Within DFT (LDA), VWSeTe3 (P3m1, no. 156) (+1.2% biaxial strain in the (0001) plane) is found to have a net magnetic moment μ of 0.12 Bohr magnetons per atom. MnBiO3 (R3c, no. 161) was studied in rev-vdW-DF2, where its net magnetic moment μ equals 0.80 Bohr magnetons per atom. Measurements on MnBiO3 (monoclinic perovskite, C2/c) find a saturation moment per atom of 0.72 μB. Within DFT (PBEsol), VTaK2O6 (Amm2, no. 38) is found to have a calculated electronic band gap of 1.95 eV. NiPtSi2 (Pmc21, no. 26) (+1% biaxial strain in the (010) plane) was studied in PET-OMat-S (machine-learned potential), where its E_strain equals 2.254 meV per atom and its average in-plane stress (tensile positive) equals 2.519 GPa. Within DFT (PBE), η2-CuAl (+1.6% biaxial strain in the (100) plane) is found to have a length of lattice vector a of 12.10 Å, a length of lattice vector b of 4.164 Å, a c of 7.033 Å, a ρ of 5.216 g/cm3, a nearest-neighbor distance averaged over all atoms of 2.484 Å and a shortest Al nearest-neighbour distance of 2.396 Å. Experiment gives unstrained CuAl (η, C2/m) a density of 5.31 g/cm³. Within MACE-MPA-0 (machine-learned potential), Zn3Au (P-6m2, no. 187) (remark: without LO-TO splitting) is found to have a highest Γ-point phonon frequency of 174 cm^-1. Within DFT (r2SCAN), Co2TiAl4 (Cm) (-0.75% uniaxial strain along [001]) is found to have an average volume per atom of 13.3 A^3/atom. Within DFT (r2SCAN), Ge2Sc2S2Te3 (Cm) (at 6 GPa) is found to have a length of lattice vector a of 12.36 Å, a length of lattice vector b of 5.543 Å, a c of 8.711 Å, a ρ of 5.331 g/cm3, a nearest-neighbor distance averaged over all atoms of 2.620 Å and a shortest Sc nearest-neighbour distance of 2.540 Å. AlY3O6 (Cm, no. 8) was studied in DFT (PBE), where its calculated electronic band gap equals 3.52 eV. rock-salt GaAs (Fm-3m) was studied in DFT (LDA), where its average volume per atom equals 18.3 A^3/atom. Experimentally, GaAs (F-43m) has a volume of 22.59 Å³/atom (diffraction). Within DFT (LDA), β-GaS (P63/mmc) (+1.5% biaxial strain in the (0001) plane) is found to have an E_strain of 4.221 meV per atom and an average in-plane stress (tensile positive) of 2.130 GPa. Co5Ru3 (Pmm2, no. 25) was studied in MACE-MPA-0 (machine-learned potential), where its frequency of the lowest Γ-point optical mode (negative values denote imaginary frequencies) equals 115.8 cm^-1.